CdZn3Se4 (R3m) by CAM-B3LYP → calculated smallest direct gap 4.344 eV [experiment: CdZn3Se4 (alloy, F-43m): band gap = 2.46 eV (film, 15 K, photoluminescence)]
trigonal Ga2AlBP4 (No. 156), +3% (10-10) biaxial strain, out-of-plane dimension fixed by r2SCAN meta-GGA → calculated smallest direct gap 0.792 eV
orthorhombic ordered Cd0.5Mg0.5S0.75Se0.25 (No. 25), pressurized to 2 GPa by sX-LDA → calculated smallest direct gap 2.443 eV
rock salt cadmium sulfide (No. 225) by evGW@r2SCAN → calculated smallest direct gap 2.939 eV [experiment: CdS (wurtzite, P63mc): band gap = 2.53 eV (300 K)]
tetragonal AgBS2 (No. 122) by TPSSh → calculated smallest direct gap 2.895 eV
tetragonal Ba2HFI2 (No. 115) by optPBE-vdW → calculated smallest direct gap 3.714 eV
tetragonal AgAlSnS4 (No. 82), at the lattice parameters of AgAlSnSe4 by r2SCAN meta-GGA → calculated smallest direct gap 1.886 eV
Mg2Zn3O5 (I4/mmm), +1% biaxial strain in the (001) plane by r2SCAN meta-GGA → calculated smallest direct gap 3.437 eV [experiment: Zn0.6Mg0.4O (alloy, wurtzite, P63mc): optical gap = 4.35 eV (film, 298 K, direct-gap plot, excitonic edge, barrier layer, optical transmittance)]